Simulation summary

compound, space group, case, lab value, theory, remark, result
In2GaSb2Bi, No. 44, uniaxial [001] strain of -3%, -, PBEsol, -, maximum distance from Ga to its first-shell neighbors 2.747 Å; average transverse strain 1.122 %
Ag2NbOsO6, No. 148, -, -, MACE-MPA-0 (machine-learned potential), -, bulk modulus 169 GPa
PdAu, R-3m, "+2.4% uniaxial strain along [1-100], other dimensions held", -, EAM (force field), -, E_strain 6.158 meV/atom; uniaxial stress (tension positive) 4.988 GPa
Bi3AlO6, No. 146, +3% biaxial strain parallel to (0001), -, PET-OMAD-S+D3(BJ) (machine-learned potential), -, E_strain 15.04 meV/atom; mean biaxial stress (tension positive) 6.457 GPa
In3Ga2AlSb6, No. 5, -, -, HSEsol, -, calculated bandgap energy 0.59 eV
cubic perovskite lanthanum aluminium oxide, -, uniaxial [111] strain of -1.5%, -, PBEsol, without LO-TO splitting, top zone-centre optical mode 696 cm^-1
chalcopyrite AgGaSe2, I-42d, +1.6% uniaxial strain along [100], "unstrained AgGaSe2 (chalcopyrite, I-42d): band gap 1.8 eV (298 K, direct)", PBE0@PBE, -, calculated minimum direct band gap 1.895 eV
CoPd3Ni2, C2/m, -, -, PBEsol, -, calculated bandgap energy 0.00 eV
tetragonal lead(II) titanate, No. 99, +2% biaxial (110) strain at constant perpendicular cell length, -, GW (G0W0@PBE), -, calculated bandgap energy 3.55 eV
ZrFe6Ge6, No. 191, -, "ordered moment 1.96 μB (for Fe, 2 K, powder neutron diffraction)", PBEsol, -, DOS within ~0.4 eV of E_F 1.001 states/eV per atom; spin polarization ratio near the Fermi energy -38.88 %; largest single-site spin moment (m_max) 1.352 μ_B
trigonal tellurium, No. 152, +0.5% biaxial strain parallel to (0001), -, PBE, -, lowest zone-center optical phonon frequency (negative if imaginary) 82.10 cm^-1
AlBP2, No. 12, -, -, rev-vdW-DF2, -, DOS within ~0.2 eV of E_F 0.258 states/eV per atom